Computed values

[HSE06] cadmium monosulfide (CdS) [R3m], (0001) biaxial strain, ε = +0.75%: calculated smallest direct gap = 2.144 eV, energy relative to the unstrained cell = 0.875 meV/atom, mean in-plane stress, positive in tension = 0.732 GPa [lab value: unstrained CdS (P63mc): band gap 2.42 eV]
[HISS] CsK3H4 [I4/mmm], +1.6% biaxial strain in the (001) plane: calculated smallest direct gap = 3.991 eV
[r²SCAN] BeHg3S4 [I-42m], (001) biaxial strain, ε = +1%: calculated smallest direct gap = 0.795 eV
[HSE06] SrCaS2 [P4/mmm]: calculated smallest direct gap = 3.402 eV
[DSH] CsAcSeTe [R3m], uniaxial strain ε = -0.8% along [0001]: calculated smallest direct gap = 3.740 eV
[HSE12] In2GaAl2Sb5 [R3m], at 1 GPa: calculated smallest direct gap = 0.890 eV
[mTASK] Sn3Pb5O12 [P1], (001) biaxial strain, ε = +1%: calculated smallest direct gap = 1.526 eV
[LDA] MgCu2SiSe4 [Pmn21]: calculated smallest direct gap = 0.771 eV